Calculated properties

CaYO2Cl [C2/m, #12] by SevenNet-l3i5 (machine-learned potential) → lowest optical phonon frequency at Γ (imaginary shown as negative) 64.44 1/cm
α-UO3 [P-3m1], (10-10) surface, 13.0 Å film by N12-SX → computed minimum vertical band gap 3.709 eV [measured: bulk UO3 (P21): band gap 2.17 eV (experimental value quoted from Idriss)]
La2PtGa (010) [P2_1/m, #11], 10.8 Å film by r2SCAN meta-GGA → average nearest-neighbor distance 2.852 Å, geometric slab thickness excluding atomic radii 8.770 Å, shortest nearest-neighbor distance 2.632 Å
MgCu2I4 [I-42m, #121] by PET-MAD-S 1.6 (machine-learned potential) → isotropic shear modulus μ (Hill approximation) 10.50 GPa, polycrystalline Young's modulus (Hill) 27.22 GPa, elastic constant C11 30.84 GPa, elastic constant C12 19.03 GPa, elastic constant C13 17.64 GPa, elastic constant C33 29.66 GPa
V8Cr (101) [I4/mmm, #139], 5.6 Å film by r2SCAN meta-GGA → surface energy γ 2.94 J/m2
orthorhombic MgGeN2 [Pna21], Bi substituting for Ge, 1 in 8 by r2SCAN meta-GGA → total magnetization of the cell 1 Bohr magnetons, maximum atom-resolved spin moment 0.234 Bohr magnetons
Sr2NbO4 (100) [I4/mmm, #139], 6.0 Å film by HSEsol → electronic density of states near the Fermi level (within about 0.2 eV) 0.266 states/eV per atom
Ti5Pt3 [P-4m2, #115], neutral vacancy on the titanium sublattice (V_Ti) (6-fold site), 32-atom cell, Pt-rich by r2SCAN meta-GGA → formation energy E_f 1.64 eV
KPbF2Br [Cmcm, #63] by SCAN+rVV10 → average electron effective mass 0.95 m₀
ordered MnCoSi0.5Ge0.5 [Pmn2_1, #31] by DFT (PBEsol) → net magnetic moment μ 1.15 Bohr magnetons per atom
Ti3ZnN [R-3m, #166] by SG4 → electronic density of states near the Fermi level (within about 0.4 eV) 0.710 states/eV per atom
Sr2Pt3Zn4In [C222], Al substituting for Zn (site 1 of 3), 1 in 12 by PET-OMat-S (machine-learned potential) → energy of substitution -0.69 eV
SrMg2PtSi [I4mm], Au substituting for Pt, 1 in 5 by r2SCAN meta-GGA → energy of substitution 0.49 eV
CoGeTe [Pbca, #61], neutral tellurium-on-germanium antisite defect (Te_Ge), 24-atom cell by DFT-LDA (remark: doubtful) → total magnetization of the cell 0.001 Bohr magnetons
TiWCr2N2 [P4mm] by r2SCAN meta-GGA → enthalpy of formation -0.68 eV/atom
Li2CuO2 (lithium cuprate) [C2/m, #12] by r2SCAN meta-GGA → maximum atom-resolved spin moment 0.637 Bohr magnetons [measured: Li2CuO2 (orthorhombic Immm): ordered moment 0.96 μB (for Cu, powder neutron diffraction)]